DFT results

## yttrium hafnium nitride (Y2Hf2N3) (space group No. 12)
r2SCAN results
V/N: 15.1 Å3/atom

## PoSe3 (space group No. 63)
optB86b-vdW results
V/N: 28.1 Å3/atom

## tetragonal scheelite BiVO4 (space group No. 88)
r2SCAN+U results
V/N: 12.7 Å3/atom
experiment: BiVO4 (Pbcn): volume = 13.51 Å³/atom (diffraction)

## MgGe2B12 (space group No. 74)
r2SCAN+rVV10 results
V/N: 9.6 Å3/atom

## strontium bismuth oxide (SrBi2O6) (space group No. 162)
r2SCAN results
V/N: 16.0 Å3/atom
experiment: volume = 15.77 Å³/atom (diffraction)

## Po2Te (space group No. 123)
r2SCAN results
V/N: 35.7 Å3/atom

## tantalum silicide (TaSi) (space group No. 63)
r2SCAN results
V/N: 15.1 Å3/atom

## Sm2Hg2W3O12(SO4) (space group P1)
r2SCAN+rVV10 results
V/N: 14.3 Å3/atom